First-principles data

formula	symmetry	theory	result	lab value
PbLa2S4	I-42d	HSE06	calculated E_gap 2.78 eV	-
Bi2GeTe4	R-3m	r²SCAN+rVV10	density 7.31 g/cm³; decomposition energy ΔEd (compound minus competing phases) 22 meV per atom; cohesive energy 2.93 eV atom⁻¹	density 7.512 g/cm³ (trigonal, calculated from X-ray cell)
Cs2AgBiCl6 double perovskite	-	r²SCAN+rVV10	shear elastic modulus 12 GPa; E 32 GPa	-
Ca2Pt3O8	R-3m	r²SCAN	calculated lowest direct bandgap 1.60 eV	-
BaSrCoWO6	F-43m	r²SCAN+U	density 7.21 g/cm³; decomposition energy ΔEd (compound minus competing phases) 12 meV per atom	-
ilmenite-type KSbO3	-	HSE06	calculated E_gap 4.40 eV	-
Gd10Mg4Zn5	I4/m	r²SCAN	heat of formation -0.15 eV atom⁻¹	-
V2CO	R-3m	r²SCAN	shear elastic modulus 125.9 GPa; E 323 GPa	-
NaCl-type ScO	-	GGA-PBE	shear elastic modulus 98 GPa; E 248 GPa	-
Sr4CoO5	Pmmn	r²SCAN	net magnetization 0.00 μB per atom	-
BiScS3	R3c	r²SCAN	net magnetization 0.00 μB per atom	-
Ba3FeN3	P63/m	r²SCAN+rVV10	net magnetization 0.00 μB per atom	-
Na2B3O	Cmmm	r²SCAN+rVV10	heat of formation -0.73 eV atom⁻¹	-
Mg2Al2Te2Se3	P-3m1	HSE06+D3	heat of formation -1.02 eV atom⁻¹	-
RbCdAs	P4/nmm	r²SCAN	density 5.10 g/cm³; decomposition energy ΔEd (compound minus competing phases) -82 meV per atom; cohesive energy 2.10 eV atom⁻¹	-
B5P	P4mm	r²SCAN	heat of formation 0.10 eV atom⁻¹	-
KIr2As2	I4/mmm	r²SCAN	incompressibility 62 GPa	-
ordered Mg0.25Zn0.75Se	I-42m	r²SCAN	heat of formation -0.99 eV atom⁻¹	-
Sc3Ti3Al2Ge2	Pmm2	GGA-PBE	net magnetization 0.00 μB per atom	-
LaMnO(BO3)	Pnma	r²SCAN	calculated lowest direct bandgap 2.55 eV	-
marshite (CuI)	-	r²SCAN+rVV10	net magnetization 0.00 μB per atom	-
Li5Ni3O8	Cm	r²SCANh	net magnetization 0.00 μB per atom	-
LaCuO3	R-3c	GGA-PBE	largest atomic magnetic moment 0.24 μB; magnetic polarization J 0.00 T; abs((N_↑ − N_↓)/(N_↑ + N_↓)) at EF 0.0 %; energy by which FM order is favored over the best competing order -1 meV per magnetic atom	-
MnPtBe2	P4/mmm	r²SCAN	density 9.88 g/cm³; decomposition energy ΔEd (compound minus competing phases) 138 meV per atom; cohesive energy 4.56 eV atom⁻¹; density of states at the Fermi level 0.38 per eV per atom	-
PbRuO3	Imma	r²SCAN	net magnetization 0.40 μB per atom	-
Na3BSe3	P63/m	r²SCAN	calculated E_gap 2.88 eV	-
BeCO3	P42/mbc	r²SCAN	net magnetization 0.00 μB per atom	-
NpPuO4	P4/mmm	r²SCAN	average potential for lithium uptake down to 0.05 V 0.25 V; specific capacity for lithium down to 0.05 V 393 mAh/g; volumetric change when discharged against lithium to a 0.05 V cut-off 75 %	-
BeIn2Cl4	P21	GGA-PBE	heat of formation -1.15 eV atom⁻¹	-
Tl2PdF6	P-3m1	r²SCAN	net magnetization 0.00 μB per atom	-
LiNiTiO4	Imma	r²SCAN+U	calculated lowest direct bandgap 0.89 eV	-
WC-type VN	-	GGA-PBE	incompressibility 334 GPa	VN (Fm-3m): bulk modulus 267.7 GPa (film, from elastic constants measured by line-focus acoustic microscopy)